Sn3Si7 (space group Imm2); DFT (PBE); hole effective mass mh* harmonically averaged over directions 0.157 m₀
La2LuInO6 (space group R3); MACE-MPA-0 (machine-learned potential); ΔEf -3.13 eV atom⁻¹
ZnMgO2 (space group #160); DFT (PBE); atomic volume 12.4 Å^3/atom
ZrTa3C4 (space group #65), with the lattice vectors of Ta3TiC4; DFT (r2SCAN); average DOS within approximately ±0.2 eV of the Fermi level 0.277 states/eV per atom
GeSiO4 (space group Cmmm); DFT (r2SCAN); calculated bandgap energy 3.86 eV
wurtzite GaN (space group P63mc); DFT (PBEsol); elastic stiffness c33 380.3 GPa; elastic stiffness c44 91.14 GPa; Poisson's ratio from the Hill-averaged bulk and shear moduli 0.266; Vickers hardness predicted by an empirical model 16.14 GPa; vL (polycrystal) 7.406 km/s; vt (polycrystal) 4.182 km/s; vs experimental value: C33 = 398 GPa (single crystal, 300 K), C44 = 105 GPa (wurtzite), Poisson's ratio = 0.255 (isotropic average of measured elastic constants), microindentation hardness = 10.2 GPa (wurtzite), longitudinal speed of sound = 8 km/s (wurtzite), transverse speed of sound = 4.444 km/s (single crystal, average of measured single-crystal elastic constants)
TaAsF (space group #156); rev-vdW-DF2 (remark: doubtful; without LO-TO splitting); highest Γ-point phonon frequency 433 1/cm
dinickel silicide (Ni2Si) (space group #225); WC; average DOS within approximately ±0.2 eV of the Fermi level 0.709 states/eV per atom; mean carrier speed at the Fermi energy 4.316 10⁵ m/s
lanthanum dialuminide (LaAl2) (space group #191); SCAN (remark: doubtful: it includes the strain energy of another functional's geometry); ΔEf -0.52 eV atom⁻¹; vs experimental value: LaAl2 (Fd-3m): formation enthalpy = -150.62 kJ/mol, or -0.52037 eV/atom (298 K)
SnGaTa6 (space group #187); DFT (PBE); ΔEf 0.05 eV atom⁻¹
orthorhombic rubidium dihydrogen phosphate (space group #43); DFT (r2SCAN); ΔEf -1.96 eV atom⁻¹; vs experimental value: RbH2PO4 (I-42d): formation enthalpy = -1569.7 kJ/mol (298 K)
rutile germanium dioxide; SevenNet-0+D3(BJ) (machine-learned potential); ΔE (vs. C2221 phase) -111.1 meV atom⁻¹